Simulation summary

r²SCAN+rVV10 run on CsH₃PO₃F (space group P2₁/c, monoclinic) finished: volume per atom = 13.3 Å^3/atom [experiment: volume = 13.86 Å³/atom (diffraction)]
r2SCAN run on Sc₆PtGe₂Se₃ (space group C2/m, monoclinic) finished: ρλ figure of merit along the worst transport axis = 43.9 ×10⁻¹⁶ Ω m², transport spin polarization = -6 %